Simulation summary

- orthorhombic Zn$_4$PtPd$_{12}$La$_6$ [Amm2], dopants close together: PBEsol density of states within about 0.4 eV of the Fermi level 0.381 states/eV per atom, interaction energy of the pair (negative for attraction) 0.513 eV
- Ti2Ta5Nb [I4/mmm], neutral Ta-on-Ti antisite, 32-atom cell: HSE06 density of states within about 0.4 eV of the Fermi level 1.194 states/eV per atom
- trigonal Sn$_2$LaBa$_3$O$_9$ [P$\bar{3}$m1], neutral La on the Ba site (La$_{\mathrm{Ba}}$) (site 2 of 2), supercell of 30 atoms: HSE06 density of states within about 0.4 eV of the Fermi level 0.533 states/eV per atom
- hexagonal Zr$_{11}$Y [P6/mmm]: HSE12 density of states within about 0.4 eV of the Fermi level 0.752 states/eV per atom
- tetragonal Ba$_2$GeBi$_5$ [I4mm], neutral vacancy on the Bi sublattice (V$_{\mathrm{Bi}}$) (12-fold site), supercell of 32 atoms: HSE06 density of states within about 0.4 eV of the Fermi level 0.414 states/eV per atom
- trigonal InPdGd [P31m], neutral vacancy on the In sublattice (V$_{\mathrm{In}}$), supercell of 27 atoms: r2SCAN density of states within about 0.4 eV of the Fermi level 0.597 states/eV per atom, spin polarisation near the Fermi level 1.33 %, net spin moment of the cell 66.92 μB, largest spin moment on one atom 7.221 μB
- Sc3RhGa2 [P4/mmm], neutral Sc-on-Rh antisite, 24-atom cell: HISS density of states within about 0.4 eV of the Fermi level 0.387 states/eV per atom
- tetragonal MnCrV$_4$ [P4/mmm], neutral Cr on the vanadium site (Cr$_{\mathrm{V}}$) (next to 4 Cr, 1 Mn and 9 V), supercell of 24 atoms: mBEEF density of states within about 0.4 eV of the Fermi level 0.818 states/eV per atom
- rhombohedral Al$_2$Au$_4$ScCa [R$\bar{3}$m], neutral vacancy on the Ca sublattice (V$_{\mathrm{Ca}}$), supercell of 32 atoms: HSE06 density of states within about 0.4 eV of the Fermi level 0.376 states/eV per atom
- tetragonal Ga$_5$CoSr [P4/mmm], Hf substituting for Sr (Hf$_{\mathrm{Sr}}$), substitution level 1/4: SOGGA11 density of states within about 0.4 eV of the Fermi level 0.368 states/eV per atom
- orthorhombic CoCrHf [Amm2]: r2SCAN-L density of states within about 0.4 eV of the Fermi level 1.109 states/eV per atom
- hexagonal Au$_3$LiNa$_2$ [P6$_3$/mmc], Mg substituting for Na (Mg$_{\mathrm{Na}}$), substitution level 1/12: HSE06 density of states within about 0.4 eV of the Fermi level 0.230 states/eV per atom
- CoPt2Al4 [R-3m], neutral Al interstitial, 28-atom cell: r2SCAN+rVV10 density of states within about 0.4 eV of the Fermi level 0.252 states/eV per atom, spin polarisation near the Fermi level 28.52 %, net spin moment of the cell 2.583 μB, largest spin moment on one atom 1.215 μB
- Ca6NiAs2 [P-62m], neutral As vacancy, 27-atom cell: HSE06 density of states within about 0.4 eV of the Fermi level 0.382 states/eV per atom
- rhombohedral Ag$_7$Pd$_2$Ca$_3$ [R$\bar{3}$m]: r2SCAN density of states within about 0.4 eV of the Fermi level 0.401 states/eV per atom
- CuGa5O8 [F-43m], neutral H interstitial, 28-atom cell: BEEF-vdW density of states within about 0.4 eV of the Fermi level 0.056 states/eV per atom, net spin moment of the cell 0.001 μB, largest spin moment on one atom 0.000 μB
- Y5Zr3N8 [R-3m], neutral Y vacancy (site 2 of 3), 32-atom cell: HSE06 density of states within about 0.4 eV of the Fermi level 0.117 states/eV per atom
- Y3RhPd2In2Sn [Cm], neutral Sn-on-In antisite, 27-atom cell: PBEsol density of states within about 0.4 eV of the Fermi level 0.614 states/eV per atom
- 312 MAX phase Hf$_3$C$_2$Sn, Al substituting for Sn (Al$_{\mathrm{Sn}}$), substitution level 1/6: HSE06 density of states within about 0.4 eV of the Fermi level 0.207 states/eV per atom
- hexagonal Mo$_2$W$_5$C$_7$ [P$\bar{6}$m2], Zr substituting for W (Zr$_{\mathrm{W}}$) (site 1 of 3), 6.67% Zr-doped: PBEsol density of states within about 0.4 eV of the Fermi level 0.240 states/eV per atom
- orthorhombic Al$_4$Au$_3$IrLa$_2$ [C222], Ga substituting for Au (Ga$_{\mathrm{Au}}$) (4-fold site), substitution level 1/9: vdW-DF-C09 (remark: doubtful: the average over energy may be far from the value at the Fermi level itself, and can even change the other way) density of states within about 0.4 eV of the Fermi level 0.570 states/eV per atom
- Sc6SbAs3S2 [P-1]: MS1 density of states within about 0.4 eV of the Fermi level 0.311 states/eV per atom
- Sc8SnSb5 [I-4], neutral Ar interstitial, 28-atom cell: r2SCAN density of states within about 0.4 eV of the Fermi level 0.828 states/eV per atom
- C38-type manganese aluminum germanide: r2SCAN density of states within about 0.4 eV of the Fermi level 0.357 states/eV per atom, spin polarisation near the Fermi level 25.97 %, largest spin moment on one atom 2.373 μB; vs measured: ordered moment 1.4 μB (powder, for Mn, neutron diffraction)
- hexagonal Ni$_{13}$Ti$_3$ [P$\bar{6}$m2]: r2SCAN density of states within about 0.4 eV of the Fermi level 0.785 states/eV per atom, spin polarisation near the Fermi level -51.46 %, largest spin moment on one atom 0.943 μB
- full-Heusler Co$_2$MnSi, Ca substituting for Co (Ca$_{\mathrm{Co}}$), substitution level 1/16: PBEsol density of states within about 0.4 eV of the Fermi level 0.395 states/eV per atom, spin polarisation near the Fermi level 50.24 %, net spin moment of the cell 39 μB, largest spin moment on one atom 3.021 μB
- hexagonal niobium monosulfide [P$\bar{6}$m2]: HSE06 density of states within about 0.4 eV of the Fermi level 0.493 states/eV per atom
- trigonal Al$_3$RhLa$_3$Ge$_2$ [P31m], neutral Al on the Ge site (Al$_{\mathrm{Ge}}$), supercell of 27 atoms: BEEF-vdW density of states within about 0.4 eV of the Fermi level 0.502 states/eV per atom
- tetragonal AlAg [I4mm], neutral vacancy on the Ag sublattice (V$_{\mathrm{Ag}}$) (site 2 of 4), supercell of 24 atoms: HSE06 density of states within about 0.4 eV of the Fermi level 0.318 states/eV per atom
- cubic MgSr$_3$P [Pm$\bar{3}$m], Se substituting for P (Se$_{\mathrm{P}}$), substitution level 1/8: AM05 density of states within about 0.4 eV of the Fermi level 0.895 states/eV per atom
- tetragonal ordered Ru$_2$ZnSn$_{0.5}$Ge$_{0.5}$ [P4/mmm], neutral vacancy on the Zn sublattice (V$_{\mathrm{Zn}}$) (14-fold site), supercell of 32 atoms: PBEsol density of states within about 0.4 eV of the Fermi level 1.002 states/eV per atom
- ZrTa3Al2C2 [P3m1], neutral Zr vacancy, 32-atom cell: mBEEF density of states within about 0.4 eV of the Fermi level 0.312 states/eV per atom